Simulation summary

Compound, Symmetry, Case, Functional, Result, lab value
carbon, -, "P substitutional (P_C) in a sheet, 1 in 32", GGA-PBE, net spin moment of the cell 1 μB; largest spin moment on one atom 0.057 μB, -
monoclinic BiSb3Te6, "Cm, No. 8", -, r²SCAN+D3(BJ), theoretical widest gap near the Fermi level 0.381 eV; theoretical gap between filled and empty levels 0.381 eV, "BiSb3Te6 (alloy, R-3m): band gap = 0.17 eV (FTIR absorption edge)"
rhombohedral indium fluoride, "R-3c, No. 167", "Ga-for-In substitution (Ga_In), 1 in 8", GGA-PBEsol, substitution energy -0.3 eV, -
rhombohedral AsBiGa2, "R3m, No. 160", "Te-for-As substitution (Te_As), 1 in 13", PBE+D3(BJ), density of states within about 0.4 eV of the Fermi level 0.121 states/eV per atom, -